First-principles data

PBEsol run on half-Heusler LiCdN (F-43m) finished: lowest optical phonon at the zone centre (negative if imaginary) = 294.8 cm⁻¹
PBEsol run on IrCu (P-6m2) finished: volume = 13.0 Å³/atom
TPSS run on cubic boron nitride (BN) (F-43m), -2.4% uniaxial strain along [110] finished: hole mass (harmonic mean over directions) = 0.535 m_e, energy relative to the unstrained cell = 10.20 meV/atom, uniaxial stress, positive in tension = -22.92 GPa
r2SCAN+D3(BJ) run on zinc-blende ZnS (F-43m), +0.8% biaxial strain in the (001) plane finished: volume = 19.4 Å³/atom; vs expt.: unstrained ZnS (F-43m): volume = 19.09 Å³/atom (diffraction)
PET-OMAD-S (machine-learned potential) run on rutile-type osmium dioxide, +3% biaxial strain in the (001) plane, other dimensions held finished: energy relative to the unstrained cell = 31.12 meV/atom, mean in-plane stress, positive in tension = 14.55 GPa
GLLB-SC run on K2Te (Fm-3m) finished: mean electron mass = 0.37 m_e
PBEsol run on rhombohedral vanadium sulfide V3S2 (R32) (remark: without LO-TO splitting) finished: top optical phonon = 458 cm-1
GW (G₀W₀@PBE) run on tetragonal Al2BAs3 (I-4m2) finished: calculated smallest direct gap = 1.556 eV
PBE run on famatinite Cu3SbS4, at 4 GPa finished: volume = 19.0 Å³/atom; vs expt.: Cu3SbS4 (I-42m) at ambient pressure: volume = 19.49 Å³/atom (diffraction)
PBEsol run on hexagonal niobium diboride, +1% biaxial strain in the (11-20) plane (remark: without LO-TO splitting) finished: top optical phonon = 810 cm-1
r²SCAN run on γ-titanium aluminide finished: phonon-limited resistivity at 300 K = 17.1 μΩ cm; vs expt.: TiAl (phase not stated): resistivity = 48.5 μΩ cm (fused sample)
PBEsol run on TiMo2 (I4/mmm) finished: density = 8.659 g/cm³, mean distance to the nearest neighbour = 2.678 Å, lattice constant a = 3.112 Å, lattice constant c = 9.494 Å, mean distance from the Mo site to its 8 nearest neighbours = 2.695 Å
PET-OMAD-S (machine-learned potential) run on cubic ordered In0.75Ga0.25P (P-43m) finished: bulk modulus = 67 GPa
PBEsol run on trigonal Ti2NbCN2 (P3m1) finished: density of states within about 0.2 eV of the Fermi level = 0.376 states/eV per atom, shear modulus (Hill average) = 197.1 GPa, Young's modulus (Hill average) = 485.1 GPa, elastic constant C11 = 553.1 GPa, elastic constant C12 = 156.9 GPa, elastic constant C13 = 191.3 GPa
PBEsol run on NiAs-type vanadium phosphide finished: lattice constant a = 3.083 Å, lattice constant c = 6.251 Å, density = 5.286 g/cm³, mean distance to the nearest neighbour = 2.369 Å; vs expt.: a = 3.18, c = 6.22 Å (powder X-ray diffraction), density = 5 g/cm³ (specific gravity)
PBEsol run on magnesite (magnesium carbonate), -0.8% biaxial strain in the (10-10) plane (remark: without LO-TO splitting) finished: top optical phonon = 1456 cm-1; vs expt.: unstrained MgCO3 (R-3c): highest zone-centre phonon = 1446 cm⁻¹ (single crystal, Raman)
PBEsol run on trigonal rubidium platinum carbide Rb2PtC2 (P-3m1), +3% biaxial strain in the (0001) plane (remark: doubtful) finished: hole mass (harmonic mean over directions) = 0.431 m_e
rSCAN run on InAl2P2Sb (I-4m2) finished: volume = 24.9 Å³/atom
PBEsol run on rhombohedral strontium nitride hydride (Sr2NH) (R-3m) finished: elastic constant C33 = 63.78 GPa, elastic constant C44 = 25.41 GPa, Poisson's ratio (Hill average) = 0.213, longitudinal speed of sound in a polycrystal = 4.579 km/s, transverse speed of sound in a polycrystal = 2.766 km/s, elastic Debye temperature = 340.1 K
PET-OMAD-S (machine-learned potential) run on hexagonal titanium tungsten aluminum carbide TiWAlC (P-6m2) finished: elastic constant C44 = 128.2 GPa, Poisson's ratio (Hill average) = 0.230, longitudinal speed of sound in a polycrystal = 6.100 km/s, transverse speed of sound in a polycrystal = 3.610 km/s, elastic Debye temperature = 504.2 K
PBE+rVV10L run on rhombohedral indium triphosphide (InP3) (R-3m) finished: energy of formation = -0.09 eV/atom
r²SCAN run on α-Sn (Fd-3m), at 1 GPa finished: lattice constant a = 6.518 Å, density = 5.694 g/cm³, mean distance to the nearest neighbour = 2.823 Å, shortest distance from Sn to its first shell of neighbours = 2.823 Å, longest distance from Sn to its first shell of neighbours = 2.823 Å, change in volume = -2.181 %; vs expt.: Sn (diamond structure, Fd-3m) at ambient pressure: a = 6.489 Å; Sn (gray tin, Fd-3m) at ambient pressure: density = 5.765 g/cm³
PBEsol+D3 run on tetragonal lanthanum oxychloride (LaOCl) (P4/nmm) finished: volume = 18.7 Å³/atom; vs expt.: volume = 19.47 Å³/atom (293 K, diffraction)
LDA run on FeSi-type PtAl finished: energy of formation = -1.07 eV/atom; vs expt.: formation enthalpy = -47.95 kcal/mol (298 K)